Compound, Space group, Case, Functional, Result, experiment
PtMg3, P63/mmc, -, r²SCAN, volume per atom 19.0 Å³ per atom, volume 18.87 Å³/atom (diffraction)
Ti3Cu, P4/mmm, -, r²SCAN, volume per atom 16.0 Å³ per atom, volume 15.53 Å³/atom (diffraction)
double perovskite BiKCs2Cl6, -, -, r²SCAN, ion-clamped dielectric constant (r²SCAN) 2.76, -
CdSr4Ge3, Pmm2, -, r²SCAN, magnetic moment per atom 0.03 μB per atom, -
GaZnMg2, Fm-3m, "wavelength: 800, thickness: 10", "PBEsol, from the optical spectrum", free-carrier plasma frequency ω_p 9.06 eV, -
MoPTe, P63/mmc, -, r²SCAN+D4, density 6.75 g cm⁻³; E_compound − E_competing phases 59 meV per atom, -
T′-CuSm2O4, -, -, r²SCAN, density 7.75 g cm⁻³; E_compound − E_competing phases -17 meV per atom, -
Sn3GaZr5, P63/mcm, -, "PBEsol, quasi-harmonic to first order", "mean linear thermal expansivity at 300 K calculated with the PBEsol functional 8.7 ppm/K; average linear thermal expansion coefficient from 300 to 1000 K calculated with PBEsol 9.1 ppm/K; average Grüneisen parameter at 300 K (PBEsol) 1.59; α_V B_T (300 K, PBEsol) 3.05 MPa/K", -